Simulation summary

Calculations on zinc metatitanate (R-3c) with DFT-PBEsol yield a volume of 10.2 Å³/atom. Calculations on L11 PtCo with MACE-MPA-0 (machine-learned potential) yield a volume of 13.7 Å³/atom. Experiment gives PtCo (P4/mmm) a volume of 13.34 Å³/atom (diffraction).